Simulation summary

LaSnN in P4/nmm
functional: DFT-PBEsol
mean atomic volume: 24.4 Å³ per atom

Sr₂AuSb in Amm2, No. 38
functional: vdW-DF3-opt2
lowest optical-branch frequency at the BZ center (negative for an imaginary mode): 52.83 cm^-1

Ta2WO8 in Cm, +2.25% biaxial strain in the (001) plane, other dimensions held
functional: hybrid DFT (HSE06)
remark: doubtful: the cell isn't fully relaxed; without LO-TO splitting
highest Γ-point phonon frequency: 926 cm^-1

Au2AgZn in P4/mmm, at 6 GPa
functional: SOGGA
lowest optical-branch frequency at the BZ center (negative for an imaginary mode): 72.80 cm^-1

KCa₂TaO₅ in Immm, No. 71
functional: vdW-DF3-opt2
mean atomic volume: 14.4 Å³ per atom

InAl3N4 in Pm
functional: DFT-PBEsol
effective mass of electrons: 0.25 m0

Sr₂AsI in R-3m, No. 166, uniaxially strained by +3% along [1-100], zero transverse strain
functional: CHGNet 0.3.0+D3(BJ) (machine-learned potential)
elastic strain energy: 4.316 meV per atom
uniaxial stress (tension positive): 1.301 GPa

ZrNbSiC in P-6m2, No. 187
functional: DFT (r2SCAN)
ρ(300 K): 47.0 μΩ·cm

rock salt NbC in Fm-3m, No. 225, -1% (110) biaxial strain
functional: PET-OMAD-S (machine-learned potential)
elastic strain energy: 3.256 meV per atom
average in-plane stress (tensile positive): -4.828 GPa

WMoIrCu in Pmmm, No. 47
functional: HSE12
mean atomic volume: 14.1 Å³ per atom

LaSeF in Cmcm, No. 63
functional: hybrid DFT (HSE06)
theoretical energy band gap: 3.54 eV
expt.: LaSeF (P4/nmm): band gap 2.3 eV (powder, diffuse reflectance)

In₂GaN₂As in P3m1, No. 156, +4.5% [1-100]/[11-20] shear strain
functional: DFT (r2SCAN)
remark: without LO-TO splitting
highest Γ-point phonon frequency: 597 cm^-1

Sn₃SiS₈ in P-4, No. 81
functional: DFT (r2SCAN)
largest normal-mode wavenumber at the simulation cell's Brillouin-zone center: 531.5 cm^-1
mixing energy relative to SiS₂ and SnS₂ in the I-42d structure: -5.309 meV per atom

GeSSe in I2₁2₁2₁, No. 24
functional: hybrid DFT (HSE06)
theoretical energy band gap: 3.04 eV

Sr₆SnO₈ in Fm-3m, No. 225
functional: MACE-MPA-0 (machine-learned potential)
vL (polycrystal): 5.606 km s⁻¹
speed of sound (shear waves, polycrystal): 3.263 km s⁻¹
elastic Debye temperature θD: 412.9 K

Rb₃NaAuICl₂ in Pm, No. 6
functional: DFT-PBEsol
remark: without LO-TO splitting
highest Γ-point phonon frequency: 148 cm^-1

HfZrO₄ in P2₁/m, No. 11, with the lattice vectors of HfTiO₄
functional: sX-LDA
theoretical lowest direct bandgap: 6.027 eV

NbS₂Br₂ in P-1, No. 2
functional: SevenNet-l3i5+D3(BJ) (machine-learned potential)
mean atomic volume: 23.9 Å³ per atom

TaSn in Cmmm, No. 65
functional: r2SCAN+D3(BJ)
average DOS within approximately ±0.4 eV of the Fermi level: 0.484 states/eV per atom

BaAg₂GeSSe₃ in P1, No. 1, uniaxially strained by +2% along [100], zero transverse strain
functional: GW (G0W0@r2SCAN)
theoretical lowest direct bandgap: 1.630 eV

rock salt LiH
functional: HSE06@PBE
theoretical energy band gap: 3.99 eV

HgZn2Se3 in C2
functional: DFT (r2SCAN)
harmonic average of the effective mass of holes over crystal directions: 0.465 m0

Ca₄NPTe in Cmcm, No. 63
functional: DFT (LDA)
ΔEf: -1.37 eV/atom

La2MnO4 in I4/mmm
functional: DFT-PBEsol
remark: not the ground state
elastic constant C13: 100.4 GPa
elastic constant C33: 184.2 GPa
elastic constant C44: 49.34 GPa
highest spin moment of any atom: 3.054 μB
ν_VRH: 0.297
vL (polycrystal): 5.542 km s⁻¹